First-principles data

We ran r2SCAN meta-GGA on Hf5NiSb2 [I4/mcm] and found that its site magnetic moment (max.) is 0.51 Bohr magnetons, its magnetization is 0.11 T, its magnitude of the spin polarization at the Fermi level is 18 % and its energy change from FM to the most stable non-FM ordering is 21 meV per magnetic atom. We ran HSE06 hybrid DFT on SbAsS3 [Pnn2] and found that its theoretical bandgap energy is 2.23 eV. In experiments on SbAsS3 (amorphous), the optical gap is 1.93 eV (film, 298 K, indirect allowed Tauc fit, as-prepared, optical transmission). We ran DD-r2SCANH with spin-orbit coupling on BaAg2SiSe4 [I222] and found that its Eg^dir − Eg (DD-r2SCANH) is 0.20 eV. We ran DFT (PBE) on the strontium iridium nitride Sr3IrN3 [P63/m, no. 176] and found that its theoretical bandgap energy is 0.00 eV. We ran a test of r2SCAN+U's magnetic order (no splitting calculated) on Ti2O2F [C2/c, no. 15] and found that its mean altermagnetic spin-splitting energy calculated with the HSE06 hybrid functional is 0.000 eV. When MoTeS [Pnma, no. 62] is calculated with a Pourbaix diagram (r2SCAN+D4, with tabulated energies of ions and oxides), the proportion of atoms other than O and H forming aqueous or gaseous species at 0 V and pH 0 is 67 % and the volume ratio of oxygen-containing solid products to the parent phase at pH 0 and 0 V is 0.0. When GeSi4 [I41/a, no. 88] is calculated with HSE06 hybrid DFT, the theoretical bandgap energy is 1.11 eV. Experimentally, Si0.8Ge0.2 (alloy, amorphous) has an optical gap of 1.62 eV (film, hydrogenated (a-Si1-xGex:H), glow discharge). We ran r2SCANh on the radium titanium oxide RaTiO3 [Amm2, no. 38] and found that its volume is 13.9 Å³/atom. When TaVCoB5 [Cmcm] is calculated with r2SCAN meta-GGA (remark: the magnetic order is undecided), the site magnetic moment (max.) is 0.50 Bohr magnetons, the magnetization is 0.00 T, the magnitude of the spin polarization at the Fermi level is 0.0 % and the energy change from FM to the most stable non-FM ordering is -3 meV per magnetic atom. We ran DFT (PBE) on Nb2Ni3Si Laves phase and found that its magnetic moment is 0.17 μ_B/atom. We ran r2SCAN meta-GGA on the lithium neptunium copper phosphide LiNpCu2P2 [P-3m1, no. 164] and found that its site magnetic moment (max.) is 3.62 Bohr magnetons, its magnetization is 0.51 T, its magnitude of the spin polarization at the Fermi level is 65 % and its energy change from FM to the most stable non-FM ordering is 5 meV per magnetic atom. We ran r2SCAN meta-GGA on EuTl intermetallic [Pm-3m, no. 221] and found that its E_f is -0.53 eV/atom. When the cesium magnesium phosphide CsMgP [P4/nmm, no. 129] is calculated with HSE06 hybrid DFT, the theoretical minimum direct band gap is 2.02 eV. We ran r2SCAN meta-GGA on the lithium barium scandium oxide LiBa2ScO4 [P4/mmm, no. 123] and found that its magnetic moment is 0.00 μ_B/atom. When the titanium niobium mercury carbide Ti3NbHg2C2 [P3m1, no. 156] is calculated with r2SCAN meta-GGA, the rigidity modulus is 74 GPa and the modulus of elasticity in tension is 190 GPa. We ran r2SCAN meta-GGA on Sr2GdRuO6 [P21/c] and found that its E_f is -2.68 eV/atom. We ran HSE06 hybrid DFT on the potassium lithium copper sulfide KLi2CuS2 [I4mm, no. 107] and found that its theoretical bandgap energy is 3.83 eV. When Rh8Zn5Te5 [I4/m] is calculated with r2SCAN meta-GGA, the crystal density is 9.83 g/cm3, the energy relative to competing phases is 256 meV atom⁻¹, the cohesion energy is 3.64 eV/atom and the D(EF) is 0.45 per eV per atom. We ran r2SCAN meta-GGA on Sc3OsAl5 intermetallic [P-62m, no. 189] and found that its magnetic moment is 0.00 μ_B/atom. We ran DFT (PBE) on Ce2OsIr3Si4 [P-4m2] and found that its crystal density is 11.22 g/cm3, its cohesion energy is 6.70 eV/atom and its D(EF) is 0.80 per eV per atom. We ran a learned potential, which relaxed it where DFT didn't on the lutetium chromium selenide Lu3CrSe6 [C2/m, no. 12] and found that its volume of the structure optimised with an ML potential alone is 24.98 Å³/atom, its MLIP formation energy of the MLIP-relaxed structure is -1.701 eV/atom and its energy above the convex hull after relaxation with a machine-learned potential alone is 72 meV atom⁻¹. We ran r2SCAN meta-GGA on the titanium chromium arsenide TiCrAs [P4/nmm, no. 129] and found that its E_f is -0.65 eV/atom. We ran r2SCAN meta-GGA on the zinc manganese oxide ZnMn2O3 [Cc, no. 9] and found that its volume is 12.6 Å³/atom. When the copper tantalum molybdenum sulfide CuTaMoS4 [Pmma, no. 51] is calculated with DFT (PBE), the theoretical minimum direct band gap is 0.88 eV. We ran r2SCAN meta-GGA on Sn5N2Se10 [I-4, no. 82] and found that its theoretical bandgap energy is 1.90 eV. We ran r2SCAN meta-GGA on LiEuZn3O5 [R3m] and found that its crystal density is 5.76 g/cm3, its energy relative to competing phases is 73 meV atom⁻¹ and its cohesion energy is 4.23 eV/atom. When TlAuTe [Pmma] is calculated with r2SCAN+rVV10, the volume is 30.2 Å³/atom. When the sodium nickel oxide NaNiO2 [C2/c, no. 15] is calculated with r2SCAN+U (remark: the magnetic order is undecided), the site magnetic moment (max.) is 1.02 Bohr magnetons, the magnetization is 0.30 T and the energy change from FM to the most stable non-FM ordering is 1 meV per magnetic atom. Experimentally, NaNiO2 (monoclinic Jahn-Teller distorted layered structure, C2/m) has an ordered moment of 1 μB (powder, for Ni, neutron diffraction). We ran r2SCAN meta-GGA on Ca2Ge2ICl5 [P3m1, no. 156] and found that its magnetic moment is 0.00 μ_B/atom. We ran a study of an altermagnet's splitting in HSE06 (with r2SCAN's k-mesh correction) on the sodium praseodymium manganese oxide NaPrMn2O6 [Pmn21, no. 31] (remark: from a coarse k-mesh) and found that its mean altermagnetic spin-splitting energy calculated with the HSE06 hybrid functional is 0.018 eV. When V4C2N [P2/c, no. 13] is calculated with r2SCAN meta-GGA, the magnetic moment is 0.00 μ_B/atom. When the manganese oxide Mn3O5 [P-1, no. 2] is calculated with r2SCAN+U, the E_f is -1.91 eV/atom.